Calculated properties

crystal  space group  case  method  remark  result  expt.
Fm-3m ThO2(110) on R-3c LaAlO3(10-14)  -  -  r²SCAN+rVV10  -  separation work 1.36 J m-2; d_min (film–substrate) 2.37 Å; dipole potential step across the interface -2.03 eV  -
Pnma NiGe(001)/R-3c Ga2O3(01-12) junction  -  -  r²SCAN+rVV10  -  d_min (film–substrate) 1.84 Å; dipole potential step across the interface -0.109 eV  -
In0.8125Ga0.1875As/In0.5Al0.5As0.875P0.125, strained to InP (001)  -  -  HSE06 with spin–orbit coupling  -  conduction band offset of In0.5Al0.5As0.875P0.125 with respect to In0.8125Ga0.1875As 0.686 eV; valence band offset of In0.8125Ga0.1875As with respect to In0.5Al0.5As0.875P0.125 0.398 eV; calculated band gap of In0.8125Ga0.1875As 0.421 eV; calculated band gap of In0.5Al0.5As0.875P0.125 1.51 eV  -
Fm-3m Rh(100)/Fm-3m Cu(100) junction  -  -  r²SCAN+rVV10  -  separation work 3.95 J m-2; d_min (film–substrate) 2.38 Å; work function of Rh minus that of Cu 0.621 eV  -
R-3c AlF3(10-14)/Pm-3m KZnF3(110) junction  -  -  r²SCAN+rVV10  -  separation work 1.50 J m-2; d_min (film–substrate) 1.78 Å; dipole potential step across the interface 3.24 eV  -
Ni3In  P63/mmc  -  DFT-PBEsol  -  formation energy per atom -0.1 eV per atom  formation enthalpy -47.1 kJ/mol (at 298 K)
Hf6NiGaSb  P-6  -  DFT (r2SCAN)  -  energy released on reaction with solid magnesium 0.00 eV per Mg atom; weight gain in the first step of magnesium uptake 0.0 %  -
F-43m SiGe(110)/F-43m GaSb(110) junction  -  -  r²SCAN+rVV10  -  separation work 1.34 J m-2; d_min (film–substrate) 2.41 Å  -
SrSnO3/AgNbO3 on GdScO3(001)  -  -  a dielectric-dependent hybrid with spin–orbit coupling  this method failed a lab check: barrier for electrons  conduction band offset of AgNbO3 with respect to SrSnO3 -0.842 eV  -
P63/mmc Ti3Al(10-10) on P63/mmc BN(0001), fit 2  -  -  r²SCAN+rVV10  this method failed a lab check: work of separation  separation work 0.617 J m-2  -
I4/mmm Ba2SnO4(001)/P63/mmc SrIn2P2(0001)  -  -  r²SCAN+rVV10 with HSE06 band edges  -  valence band offset of Ba2SnO4 with respect to SrIn2P2 -3.27 eV; conduction band offset of Ba2SnO4 with respect to SrIn2P2 0.148 eV  -
Fm-3m Al(111)/P-3m1 MgI2(0001) junction  -  -  r²SCAN+rVV10  this method failed a lab check: work of separation  separation work 0.253 J m-2  -
PbMg2O4  P4122  compare: structure  DFT-PBEsol  -  GGA-PBEsol bandgap E_g 1.59 eV  -
CuAu(101) in contact with MgTiO3(10−14) (ilmenite type)  -  -  r²SCAN+rVV10  -  interfacial distance 1.92 Å  -
a-Al2O3/BePt interface  -  -  DFT (r2SCAN)  a learned potential made the glass; this method failed a lab check: effective work function on HfO₂  EWF 4.43 eV  -
P213 PtAl(100)/Fm-3m K2Te(111) junction  -  -  r²SCAN+rVV10  this method failed a lab check: work of separation  separation work 0.659 J m-2  -
R3c LiTaO3(11-20)/Pm-3m LaAlO3(110)  -  -  r²SCAN+rVV10 with HSE06 band edges  -  valence band offset of LiTaO3 with respect to LaAlO3 -0.468 eV; conduction band offset of LiTaO3 with respect to LaAlO3 -0.0933 eV  -
Fm-3m Ni(100)/R-3c InF3(10-14) junction, coincidence cell 2  -  -  r²SCAN+rVV10  -  d_min (film–substrate) 1.97 Å; dipole potential step across the interface -2.57 eV  -
Fm-3m NiSi2(111)/F-43m BAs(111)A junction, coincidence cell 3  -  -  r²SCAN+rVV10  this method failed a lab check: work of separation  separation work 2.13 J m-2  -
Ni2Si on InGaAs2(110)  -  -  r²SCAN with HSE06 band edges  this method failed a lab check: a barrier's change between two contacts on one III–V crystal; this method failed a lab check: a barrier's change between two nitrides or other such compounds on Si or Ge  Schottky barrier Φ_n -0.0680 eV; Schottky barrier Φ_p 0.587 eV  -
Si0.9375Ge0.0625/Si0.40625Ge0.59375, strained to Si0.75Ge0.25 (001)  -  -  HSE06 with spin–orbit coupling  -  conduction band offset of Si0.40625Ge0.59375 with respect to Si0.9375Ge0.0625 0.321 eV; valence band offset of Si0.9375Ge0.0625 with respect to Si0.40625Ge0.59375 -0.465 eV; calculated band gap of Si0.9375Ge0.0625 0.978 eV; calculated band gap of Si0.40625Ge0.59375 0.834 eV  -
NbW9(10-14)  R-3m  -  DFT (r2SCAN)  -  surface energy per unit area 3.8 J m-2  -
Pm-3m KMgF3(110)/R-3c LaAlO3(10-14), coincidence cell 2  -  -  r²SCAN+rVV10 with HSE06 band edges  -  valence band offset of KMgF3 with respect to LaAlO3 -3.47 eV; conduction band offset of KMgF3 with respect to LaAlO3 1.08 eV  -
I41/amd LuVO4(110)/4H SiC(10-10)  -  -  r²SCAN+rVV10 with HSE06 band edges  -  valence band offset of LuVO4 with respect to SiC -2.74 eV; conduction band offset of LuVO4 with respect to SiC -1.46 eV  -